First-principles data

| Crystal | Space group | Case | Theory | Remark | Result | measured |
|---|---|---|---|---|---|---|
| Pca2₁ HfO<sub>2</sub> | - | (011) growth plane, +2% biaxial strain | r2SCAN+rVV10 | not checked against measurements | cell length a 5.336 Å; b 5.024 Å; unit-cell edge c 5.063 Å | - |
| polar o-HfO<sub>2</sub> co-doped on the cation sublattice with Y (12.5%) and Nb (12.5%) | - | stress-free, Hf<sub>24</sub>Y<sub>4</sub>Nb<sub>4</sub>O<sub>64</sub> SQS supercell, one configuration | DFT (LDA) | not checked against measurements | cell length a 5.196 Å; b 4.998 Å; unit-cell edge c 5.021 Å | - |
| wurtzite-structure AlN containing 25 at.% calcium and 25 at.% titanium relative to total cations | - | stress-free, Al<sub>24</sub>Ca<sub>12</sub>Ti<sub>12</sub>N<sub>48</sub> SQS supercell, one configuration | DFT (LDA) | not checked against measurements | cell length a 3.311 Å; unit-cell edge c 5.042 Å | - |
| AlN in the flat-layer P6_3/mmc-type hexagonal structure (planarity imposed), 25% of cation sites occupied by Nd | - | stress-free, Al<sub>36</sub>Nd<sub>12</sub>N<sub>48</sub> SQS supercell, one configuration | DFT (LDA) | not checked against measurements | cell length a 3.517 Å; unit-cell edge c 4.388 Å | - |
| polar orthorhombic (Pca21) HfO2 with Ca on 6.25% of the cation sites and compensating vacancies on 3.12% of the O sites | - | (111) film at -2% biaxial strain, one quasi-random Hf30Ca2O62 cell | r2SCAN+rVV10 | not checked against measurements | cell length a 5.197 Å; b 4.986 Å; unit-cell edge c 5.057 Å | - |
| Pca2₁ ZrO<sub>2</sub> with 9.38% Ba on cation sites, compensated by vacancies on 4.69% of O sites | - | stress-free, Zr<sub>29</sub>Ba<sub>3</sub>O<sub>61</sub> SQS supercell, one configuration | DFT-r2SCAN | not checked against measurements; the polar phase is strongly distorted | cell length a 5.314 Å; b 5.138 Å; unit-cell edge c 5.198 Å | - |
| rutile TiO2 with 1 Al for Ti and 1 Sb for Ti in 16 formula units | - | lowest arrangement found, stress-free, space group Fmm2, the ideal rutile cell's axes a ≤ b | r2SCAN+rVV10 | not checked against measurements | a-axis length 4.579 Å; lattice constant b 4.579 Å; cell parameter along the c axis 2.954 Å; V/Z 30.97 Å³; largest deviation of α, β or γ from 90° 0.1 deg | - |
| La-doped anatase TiO<sub>2</sub> with 2 La substituting for Ti and 1 oxygen vacancy per 12 formula units | - | stress-free P1 structure, lowest-energy arrangement identified, parent anatase axes, a ≤ b | DFT (LDA) | not checked against measurements; the anatase cell is partly reconstructed | a-axis length 3.501 Å; lattice constant b 3.620 Å; cell parameter along the c axis 11.160 Å; V/Z 35.03 Å³; largest deviation of α, β or γ from 90° 5.6 deg | - |
| zinc blende ZnO doped with 50% Mg on the cation sites | - | stress-free, Zn<sub>24</sub>Mg<sub>24</sub>O<sub>48</sub> SQS supercell, one configuration | DFT-PBEsol | not checked against measurements | cell length a 4.557 Å | - |
| Pca21-phase HfO<sub>2</sub> with W on 12.5% and vacancies on 6.25% of the cation sites, the vacancies compensating the dopant charge | - | stress-free, Hf<sub>26</sub>W<sub>4</sub>O<sub>64</sub> SQS supercell, one configuration | DFT (LDA) | not checked against measurements | cell length a 5.187 Å; b 4.959 Å; unit-cell edge c 5.003 Å | - |
| LuPtSi | Pnma, no. 62 | lattice constants ordered as b < a < c | DFT-r2SCAN | - | cell length a 6.829 Å; lattice constant b 4.218 Å; unit-cell edge length c 7.379 Å | - |
| zinc blende GaN doped with 8.33% Yb on the cation sites | - | stress-free, Ga<sub>44</sub>Yb<sub>4</sub>N<sub>48</sub> SQS supercell, one configuration | DFT-r2SCAN | not checked against measurements | cell length a 4.553 Å | - |
| titanium-doped Hf<sub>0.5</sub>Zr<sub>0.5</sub>O<sub>2</sub> in the polar Pca2_1 phase, Ti on 12.5% of cation sites | - | stress-free, Hf<sub>14</sub>Zr<sub>14</sub>Ti<sub>4</sub>O<sub>64</sub> SQS supercell, one configuration | DFT-HSE06 | not checked against measurements | cell length a 5.275 Å; b 5.002 Å; unit-cell edge c 5.051 Å | - |
| wurtzite Al<sub>0.75</sub>Sc<sub>0.25</sub>N with 8.33% La on the cation sublattice | - | (0001) layer biaxially strained by +3%, one Al<sub>32</sub>Sc<sub>12</sub>La<sub>4</sub>N<sub>48</sub> quasirandom cell, no configurational averaging | DFT-PBEsol | not checked against measurements | cell length a 3.396 Å; unit-cell edge c 4.886 Å | - |
| Pca2₁ ZrO<sub>2</sub> with 6.25% Gd on cation sites, compensated by vacancies on 1.56% of O sites | - | (001) layer biaxially strained by 0%, one Zr<sub>30</sub>Gd<sub>2</sub>O<sub>63</sub> quasirandom cell, no configurational averaging | DFT-PBEsol | not checked against measurements | cell length a 5.262 Å; b 5.077 Å; unit-cell edge c 5.112 Å | - |
| wurtzite AlN with Zn on 16.7% of the cation sites and Hf on 16.7% of the cation sites | - | (0001) film at -3% biaxial strain, one quasi-random Al32Zn8Hf8N48 cell | DFT-PBEsol | not checked against measurements | cell length a 3.122 Å; unit-cell edge c 5.194 Å | - |
| CaHfO<sub>3</sub> with the perovskite structure | - | coherently strained (111) film, biaxial ε<sub>∥</sub> = -2%, P21/c symmetry, referred to pseudocubic axes with c ≥ b ≥ a | DFT (LDA) | not checked against measurements | a-axis length 3.881 Å; lattice constant b 3.932 Å; cell parameter along the c axis 3.932 Å; V/Z 59.94 Å³; mean interoctahedral B–X–B bond angle 144.3 deg; largest deviation of α, β or γ from 90° 2.1 deg | - |
| Ruddlesden–Popper (RP) compound Sr<sub>5</sub>Ti<sub>4</sub>O<sub>13</sub> | - | (001) film at +2% biaxial strain, space group Cmc21, the ideal Ruddlesden-Popper cell's axes a ≤ b | DFT (LDA) | not checked against measurements | a-axis length 3.925 Å; lattice constant b 3.925 Å; cell parameter along the c axis 34.960 Å; V/Z 269.27 Å³; mean interoctahedral B–X–B bond angle 171.2 deg | - |
| rutile TiO2 with 1 Si for Ti in 8 formula units | - | (001) film at +2% biaxial strain, space group C2, the ideal rutile cell's axes a ≤ b | DFT-PBEsol | not checked against measurements | a-axis length 4.642 Å; lattice constant b 4.642 Å; cell parameter along the c axis 2.884 Å; V/Z 31.06 Å³; largest deviation of α, β or γ from 90° 0.3 deg | - |
| Pca2₁ Hf<sub>0.5</sub>Zr<sub>0.5</sub>O<sub>2</sub> with 6.25% La on cation sites, compensated by vacancies on 1.56% of O sites | - | (111) layer biaxially strained by -2%, one Hf<sub>15</sub>Zr<sub>15</sub>La<sub>2</sub>O<sub>63</sub> quasirandom cell, no configurational averaging | DFT (LDA) | not checked against measurements | cell length a 5.176 Å; b 4.990 Å; unit-cell edge c 5.040 Å | - |
| Ruddlesden-Popper phase Sr<sub>3</sub>Ti<sub>2</sub>O<sub>7</sub> with 2 Zr substituted for Ti in a cell of 2 formula units | - | lowest arrangement found, stress-free, space group P21/m, the ideal Ruddlesden-Popper cell's axes a ≤ b | r2SCAN+rVV10 | not checked against measurements; its symmetry isn't settled | a-axis length 4.011 Å; lattice constant b 4.011 Å; cell parameter along the c axis 20.503 Å; V/Z 164.95 Å³; mean interoctahedral B–X–B bond angle 168.8 deg; largest deviation of α, β or γ from 90° 0.5 deg | - |
| wurtzite-structure AlN containing 4.17 at.% zinc and 4.17 at.% hafnium relative to total cations | - | stress-free, Al<sub>44</sub>Zn<sub>2</sub>Hf<sub>2</sub>N<sub>48</sub> SQS supercell, one configuration | DFT (LDA) | not checked against measurements | cell length a 3.114 Å; unit-cell edge c 4.963 Å | - |
| rutile-type TiO<sub>2</sub> with 1 Si substituted for Ti per 8 formula units | - | P-1 phase in a (101) film epitaxially constrained to the IrO<sub>2</sub> lattice, referred to ideal rutile axes | DFT (LDA) | not checked against measurements | a-axis length 4.573 Å; lattice constant b 4.440 Å; cell parameter along the c axis 2.897 Å; V/Z 29.41 Å³; largest deviation of α, β or γ from 90° 0.5 deg | - |
| perovskite-type CaTiO<sub>3</sub> with 1 Mg on the Ti sublattice and 1 vacancy on the O sublattice per 8 formula units | - | lowest-energy config. found, stress = 0, SG P1, pseudocubic a ≤ b ≤ c | r2SCAN+rVV10 | not checked against measurements | a-axis length 3.810 Å; lattice constant b 3.820 Å; cell parameter along the c axis 3.821 Å; V/Z 55.61 Å³; mean interoctahedral B–X–B bond angle 154.1 deg; largest deviation of α, β or γ from 90° 0.9 deg | - |
| Ruddlesden–Popper (RP) compound Ba<sub>3</sub>Ti<sub>2</sub>O<sub>7</sub> | - | (001) film at +2% biaxial strain, space group Fmm2, the ideal Ruddlesden-Popper cell's axes a ≤ b | DFT-PBEsol | not checked against measurements | a-axis length 4.074 Å; lattice constant b 4.074 Å; cell parameter along the c axis 20.793 Å; V/Z 172.60 Å³; mean interoctahedral B–X–B bond angle 172.8 deg | - |
| wurtzite AlN with 8.33% Sc on the cation sublattice | - | (0001) layer biaxially strained by -2%, one Al<sub>44</sub>Sc<sub>4</sub>N<sub>48</sub> quasirandom cell, no configurational averaging | DFT-r2SCAN | not checked against measurements | cell length a 3.082 Å; unit-cell edge c 5.062 Å | - |
| wurtzite Al0.67Sc0.33N with Ca on 2.08% of the cation sites and Hf on 2.08% of the cation sites | - | stress-free, one quasi-random Al30Sc16HfCaN48 cell | DFT-r2SCAN | not checked against measurements | cell length a 3.291 Å; unit-cell edge c 5.020 Å | - |
| perovskite-phase CaTiO<sub>3</sub> with Zr occupying 3 of the Ti sites in 8 formula units | - | single quasirandom supercell with P1 symmetry at zero stress, pseudocubic axes a, b, c from shortest to longest | r2SCAN+rVV10 | not checked against measurements | a-axis length 3.880 Å; lattice constant b 3.890 Å; cell parameter along the c axis 3.892 Å; V/Z 58.72 Å³; mean interoctahedral B–X–B bond angle 150.1 deg; largest deviation of α, β or γ from 90° 1.5 deg | - |
| rhodium triphosphide | Im-3, no. 204 | - | DFT-r2SCAN | - | cell length a 8.027 Å | a = 7.995 Å |
| copper | Fm-3m, no. 225 | - | DFT-PBEsol | - | cell length a 3.5636 Å | a = 3.61 Å (cubic) |
| wurtzite AlN with 16.7% La on the cation sublattice | - | (0001) layer biaxially strained by -1%, one Al<sub>40</sub>La<sub>8</sub>N<sub>48</sub> quasirandom cell, no configurational averaging | DFT-r2SCAN | not checked against measurements | cell length a 3.218 Å; unit-cell edge c 5.235 Å | - |
| Ti<sub>2</sub>Cu | I4/mmm, no. 139 | - | RPBE | - | cell length a 2.964 Å; unit-cell edge length c 10.880 Å | a = 2.944, c = 10.786 Å |